[r2SCAN+rVV10, averaged at 300 K] ZnSiF6 (space group R-3): mean hole effective mass mh* = 4.41 mₑ
[r2SCAN, averaged at 300 K, over all directions] AlGaCu2Se2S2 (space group C2): mean hole effective mass mh* = 1.04 mₑ
[r2SCAN+rVV10, without spin-orbit coupling, averaged at 300 K, over all directions] LiLaC2N4 (space group P21/m): mean hole effective mass mh* = 1.11 mₑ
[r2SCAN+rVV10, averaged at 300 K] wurtzite InP (space group P63mc): mean hole effective mass mh* = 0.70 mₑ [observed: InP (P63mc): hole mass = 0.81 m_e (nanostructure, along c, magneto-photoluminescence up to 29 T)]